Calculated properties

According to DFT-r2SCAN, MnAu2 in I4/mmm (remark: doubtful) has a ⟨v_F⟩ of 8.538 10⁵ m/s.

According to DFT-PBEsol, PdPt3 in Pm-3m (+3.6% shear strain between [110] and [001]) (remark: doubtful) has a ⟨v_F⟩ of 2.958 10⁵ m/s.

At the DFT-PBEsol level, CdIn in Pmmn (-3% biaxial strain in the (001) plane) (remark: doubtful) shows a ⟨v_F⟩ of 11.44 10⁵ m/s and an E_strained − E_unstrained of 4.431 meV per atom.

According to DFT-PBE, δ-WN in P-6m2 (+3% biaxial strain in the (0001) plane) has a ⟨v_F⟩ of 6.732 10⁵ m/s, an E_strained − E_unstrained of 32.16 meV per atom and an average in-plane normal stress (+ tensile, − compressive) of 17.15 GPa.

According to DFT (LDA), MnZnTe2 in P-4m2 (remark: not the ground state) has a ⟨v_F⟩ of 2.364 10⁵ m/s and a largest local spin magnetic moment μ_spin of 4.052 Bohr magnetons.

At the DFT-PBE level, ZrTiSi2 in Cmmm (remark: doubtful) shows a ⟨v_F⟩ of 3.673 10⁵ m/s.

According to DFT-PBEsol, CsCl-type IrAl has a ⟨v_F⟩ of 4.509 10⁵ m/s.

At the DFT-PBEsol level, PbCuTe2 in P4/mmm (remark: doubtful) shows a ⟨v_F⟩ of 5.497 10⁵ m/s.

According to DFT-PBEsol, L12 TiPd3 in Pm-3m has a ⟨v_F⟩ of 2.539 10⁵ m/s.

According to SCAN, LaIn3 in Pm-3m (remark: doubtful) has a ⟨v_F⟩ of 6.238 10⁵ m/s.

According to RPBE, TiMoN2 in P-3m1 (on the lattice of ZrMoN2) has a ⟨v_F⟩ of 3.138 10⁵ m/s.

At the DFT (LDA) level, L11 NiCu (-2.4% biaxial strain in the (0001) plane) shows a ⟨v_F⟩ of 3.820 10⁵ m/s.

According to PBE+D3, CaTlBi in F-43m has a ⟨v_F⟩ of 6.025 10⁵ m/s.

At the DFT-r2SCAN level, WMn2Sn in Fm-3m shows a ⟨v_F⟩ of 3.066 10⁵ m/s.

According to PW91, 1T-PtSe2 in P-3m1 (remark: doubtful) has a ⟨v_F⟩ of 4.720 10⁵ m/s.

At the DFT (LDA) level, AuIn3 in Immm (remark: doubtful) shows a ⟨v_F⟩ of 11.17 10⁵ m/s.

At the DFT-PBE level, L12 Ni3Pd in Pm-3m (remark: doubtful) shows a ⟨v_F⟩ of 2.340 10⁵ m/s.

At the DFT-PBEsol level, GaAlNSb in P3m1 (remark: doubtful) shows a ⟨v_F⟩ of 5.437 10⁵ m/s.

According to DFT-r2SCAN, Ru2PtNi in P3m1 has a ⟨v_F⟩ of 3.301 10⁵ m/s.

At the DFT-PBEsol level, HfMoN2 in P-3m1 (+2.25% uniaxial strain along [1-100], other dimensions held) (remark: doubtful) shows a ⟨v_F⟩ of 3.522 10⁵ m/s.

According to PBE+D2, CsCl-type CoFe (at 7.5 GPa) (remark: doubtful) has a ⟨v_F⟩ of 3.539 10⁵ m/s.

According to DFT-PBEsol, CdMnO2 in R-3m (+1.2% biaxial strain in the (0001) plane) has a ⟨v_F⟩ of 2.414 10⁵ m/s and a largest local spin magnetic moment μ_spin of 4.345 Bohr magnetons.

At the DFT-PBEsol level, fcc La shows a ⟨v_F⟩ of 4.322 10⁵ m/s.

According to vdW-DF-cx, PdTe2 in P-3m1 (remark: doubtful) has a ⟨v_F⟩ of 6.177 10⁵ m/s.

At the DFT-r2SCAN level, SiGe in P63/mmc shows a ⟨v_F⟩ of 12.20 10⁵ m/s and an E − E(Pmna) of 447.6 meV per atom.

According to DFT-PBE, Ni2SeS in P-6m2 (+1.8% shear strain between [1-100] and [0001]) has a ⟨v_F⟩ of 3.679 10⁵ m/s, an E_strained − E_unstrained of -0.005 meV per atom and a shear stress component of 0.029 GPa.

According to DFT-PBEsol, NaCl-type AgF (+0.5% biaxial strain in the (110) plane) has a ⟨v_F⟩ of 2.148 10⁵ m/s, an E_strained − E_unstrained of -0.052 meV per atom and an average in-plane normal stress (+ tensile, − compressive) of -0.114 GPa.

According to DFT-PBEsol, δ-TiH2 in Fm-3m has a ⟨v_F⟩ of 1.954 10⁵ m/s.

At the PBEsol+D3(BJ) level, Al in Fm-3m (remark: doubtful) shows a ⟨v_F⟩ of 14.21 10⁵ m/s.

At the SCAN level, TaN in P63/mmc (remark: doubtful) shows a ⟨v_F⟩ of 5.653 10⁵ m/s.

According to DFT-PBEsol, GaAlNAs in P3m1 (-0.8% biaxial strain in the (0001) plane) (remark: doubtful) has a ⟨v_F⟩ of 4.461 10⁵ m/s.

In experiments on unstrained FeCo2Si (L2_1 full Heusler, Fm-3m), the ordered moment is 2.6 μB (for Fe, 300 K, XMCD at L2). At the PW91 level, full-Heusler FeCo2Si (+0.5% biaxial strain in the (001) plane) shows a ⟨v_F⟩ of 2.440 10⁵ m/s and a largest local spin magnetic moment μ_spin of 2.644 Bohr magnetons.